With PBE+D3(BJ), we obtain for Hf3ZrS8 (C2/m) (+3% uniaxial strain along [001]) a harmonic average of the effective mass of holes over crystal directions of 0.664 m₀, an E_strained − E_unstrained of 7.815 meV atom⁻¹ and a σ (uniaxial, tension positive) of 3.912 GPa.
Calculations on FeCoAgPb (F-43m) (P = 12 GPa) with GGA-PBEsol yield an average Fermi velocity of 3.861 10⁵ m/s and a largest atomic spin magnetic moment of 2.765 μ_B.
Calculations on Pt₂Si₃ (P6₃/mmc) (under biaxial strain of +1.6% in the (0001) plane) with MACE-MPA-0 (machine-learned potential) yield an atomic volume of 16.4 Å^3/atom.
With MACE-MPA-0 (machine-learned potential), we obtain for EuCdZnP2 (P3m1) (+1.5% biaxial strain in the (11-20) plane) an atomic volume of 22.1 Å^3/atom.
With GGA-PBE, we obtain for Sr2CuCl4I2 (I4/mmm) (at 3 GPa) an atomic volume of 29.7 Å^3/atom.
Calculations on CdIn₂SnO₆ (P-6m2) with GGA-PBEsol yield a near-Fermi-level density of states (DOS, window half-width ≈ 0.2 eV) of 0.102 states/eV per atom.
Calculations on Fe₂CoGa (P4/mmm) with PET-OMat-S (machine-learned potential) yield a modulus of rigidity (Hill average) of 61.51 GPa, a modulus of elasticity (Hill average) of 161.6 GPa, an elastic stiffness coefficient c11 of 174.2 GPa, an elastic stiffness coefficient c12 of 138.8 GPa, an elastic stiffness coefficient c13 of 111.8 GPa and an elastic stiffness coefficient c33 of 228.5 GPa.
Calculations on CdSc₂S₄ (Aem2) with GGA-PBE (remark: doubtful: it includes the strain energy of another functional's geometry) yield an energy relative to the ordered I-4 structure of 11.53 meV atom⁻¹.
Calculations on an ultrathin sheet of Hf₂ZrSe₆ with GGA-PBEsol yield a theoretical lowest direct bandgap of 0.474 eV.
Calculations on InSbPAs (Pmm2) (under biaxial strain of -0.75% in the (010) plane) with GGA-PBE (remark: doubtful: the k-mesh, or the interpolation on it, may be too coarse) yield a near-Fermi-level density of states (DOS, window half-width ≈ 0.2 eV) of 0.254 states/eV per atom and an average Fermi velocity of 6.077 10⁵ m/s.
Calculations on Rb₅AgTe₃ (P-62m) with GGA-PBEsol yield a conduction-band effective mass of 0.24 m₀.
Calculations on 2H-AlN (P = 12 GPa) with r2SCAN+D4 yield a harmonic average of the effective mass of holes over crystal directions of 0.705 m₀.
Calculations on bcc Co with r²SCAN yield an atomic volume of 11.0 Å^3/atom. Measurements on Co (Fm-3m) find a volume of 11.17 Å³/atom (diffraction).
Calculations on Bi₄PO₄I (C2/m) with AM05 yield a theoretical lowest direct bandgap of 0.274 eV.
With revPBE, we obtain for ScCu₂InO₄ (P2/m) (under biaxial strain of +0.5% in the (001) plane) an E_strained − E_unstrained of 0.380 meV atom⁻¹ and a half-trace of the in-plane stress tensor (compression negative) of 0.872 GPa.
Calculations on PtPdNi₂Si₂ (P3m1) with DFT-LDA yield an E_form of -0.54 eV per atom.
Calculations on In₂Te₅ (I4/m) with GGA-PBE yield a theoretical bandgap energy of 1.16 eV.
With r²SCAN, we obtain for Rb₂PtI₆ (Fm-3m) (under biaxial strain of -3% in the (001) plane) a lowest q = 0 optical phonon frequency ν_opt (minus sign if imaginary) of -29.08 cm-1.
Calculations on Pt (Fm-3m) with EAM (force field) yield a longitudinal sound velocity vl (polycrystalline) of 4.111 km/s, a speed of sound (shear waves, polycrystal) of 1.700 km/s and an elastic Debye temperature θD of 231.8 K. Experimentally, Pt (Fm-3m) has a longitudinal speed of sound of 4.15 km/s, a transverse speed of sound of 1730 m/s (293 K) and a Debye temperature of 225 K (fcc, 298 K).
Calculations on Ba2BiTaO6 (Fm-3m) with HSEsol yield a theoretical bandgap energy of 3.55 eV. In the lab, Ba2BiTaO6 (R-3) shows a band gap of 3.2 eV (film, 40 nm, optical absorption).
Calculations on Ge₇C (P-43m) with GGA-PBEsol yield an E_form of 0.31 eV per atom.
Calculations on Hf₅ZrN₆ (P-6m2) with r²SCAN yield a near-Fermi-level density of states (DOS, window half-width ≈ 0.4 eV) of 0.233 states/eV per atom.
With PET-OMAD-S (machine-learned potential), we obtain for Mg₃Sb₂ (P-3m1) (in the Mg₃Bi₂ lattice) a B0 of 34 GPa. As measured, unstrained Mg3Sb2 (trigonal CaAl2Si2-type, P-3m1) has a bulk modulus of 38 GPa (300 K, equation of state fit to powder XRD).
With PBE+D3(BJ), we obtain for Li₂ClF (P4/mmm) a mean high-frequency relative permittivity of 2.529, a direction-averaged n(0) of 1.590 and a double refraction (ne − no) of -0.038.
Calculations on Ba₂HfZrSe₆ (P-3m1) with PET-MAD-S 1.6 (machine-learned potential) yield a lowest q = 0 optical phonon frequency ν_opt (minus sign if imaginary) of -43.58 cm-1.
With GGA-PBEsol, we obtain for IrCoNiSi₆ (I4mm) a near-Fermi-level density of states (DOS, window half-width ≈ 0.2 eV) of 0.284 states/eV per atom.
With r²SCAN, we obtain for an ultrathin sheet of PbSe (remark: doubtful) a valence band maximum below the vacuum level of 6.72 eV.
Calculations on MoCoNiSi₃ (R3m) (under biaxial strain of +1.6% in the (0001) plane) with GGA-PBEsol yield an atomic volume of 13.6 Å^3/atom.
With GGA-PBEsol, we obtain for PtCo₂GaAl₂ (Cmmm) a DOS at EF of 0.337 states/eV per atom.
With PBE+D3(BJ), we obtain for WSTe (P-3m1) (-0.75% biaxial strain in the (0001) plane) an E_strained − E_unstrained of 1.713 meV atom⁻¹ and a half-trace of the in-plane stress tensor (compression negative) of -1.716 GPa.
Calculations on Si8C7Ge (Pm) (+2.25% uniaxial strain along [001], other dimensions held) with r²SCAN yield a near-Fermi-level density of states (DOS, window half-width ≈ 0.4 eV) of 0.078 states/eV per atom.
Calculations on PbSiGe2 (P-4m2) with GGA-PBEsol yield a near-Fermi-level density of states (DOS, window half-width ≈ 0.2 eV) of 0.098 states/eV per atom.